Crystal & Symmetry & System & Theory & Remark & Result & observed \\
\hline
MoCoRhGa & P4/nmm & 1/1 SL & DFT (PBEsol) & - & formation enthalpy -0.23 eV per atom & - \\
MoWN$_{2}$ & P-6m2 & 1/1 SL & DFT (r2SCAN) & - & mean density of states in a window of roughly ±0.4 eV centred on E$_{F}$ 0.542 states/eV per atom & - \\
NbVC$_{2}$ & P4/mmm & 1/1 SL & SevenNet-l3i5 (machine-learned potential) & - & volume per atom 10.4 Å3/atom & - \\
FeNi$_{4}$ & I4/m & - & DFT (r2SCAN) & doubtful: it includes the strain energy of another functional's geometry & formation enthalpy -0.06 eV per atom & - \\
Cu2SnSTe2 & Imm2 & - & SG4 & doubtful: it includes the strain energy of another functional's geometry & formation enthalpy -0.14 eV per atom & - \\
CsRbCd$_{2}$SbBi & Pmm2 & 1/1 SL & DFT (r2SCAN) & - & formation enthalpy -0.47 eV per atom & - \\
RhBiS & P2$_{1}$3 & - & PBEsol+DMFT & - & largest lasting magnetic moment of any d shell in the paramagnetic regime 0.000 μB; max. d-shell μ$_{inst}$ 1.168 μB & - \\
ScCoBC & Pmm2 & 1/1 SL & MACE-MPA-0 (machine-learned potential) & - & volume per atom 11.0 Å3/atom & - \\
SrPd$_{2}$Ga & Pmmn & - & MACE-MPA-0 (machine-learned potential) & - & formation enthalpy -0.71 eV per atom & - \\
RuPtCuAl3 & Cmmm & 1 + 1 superlattice & LAK & - & mean density of states in a window of roughly ±0.4 eV centred on E$_{F}$ 0.341 states/eV per atom & - \\
GeS$_{2}$ & I-42d & - & WC & - & formation enthalpy -0.33 eV per atom & GeS2 (P21/c): formation enthalpy = -125 kJ/mol (at 298 K, by fluorine bomb calorimetry) \\
Co$_{4}$Si & I4/m & - & PET-OMat-S (machine-learned potential) & - & formation enthalpy -0.22 eV per atom & - \\
MnCoFe2Al8 & P4/mmm & 1 + 1 superlattice & DFT-LDA & - & mean density of states in a window of roughly ±0.4 eV centred on E$_{F}$ 0.485 states/eV per atom; electron spin polarization in an energy window around E$_{F}$ -26.71 %; highest spin moment of any atom 0.882 μB & - \\
MoCr$_{5}$AlGa & Pmm2 & 1/1 SL & DFT-LDA & - & mean density of states in a window of roughly ±0.4 eV centred on E$_{F}$ 0.663 states/eV per atom & - \\
In$_{2}$AsP & P4/nmm & 2/2 SL & rSCAN & - & mean density of states in a window of roughly ±0.4 eV centred on E$_{F}$ 0.481 states/eV per atom & - \\
HfTiW$_{4}$N$_{2}$ & P4mm & 1/1 SL & DFT (r2SCAN) & - & calculated density 15.29 g/cm³; mean nearest-neighbour (NN) spacing 2.280 Å; lattice constant a 3.144 Å; unit cell dimension c 10.87 Å; mean Hf–neighbor distance (5 nearest neighbors) 2.227 Å; mean Ti–neighbor distance (5 nearest neighbors) 2.222 Å & - \\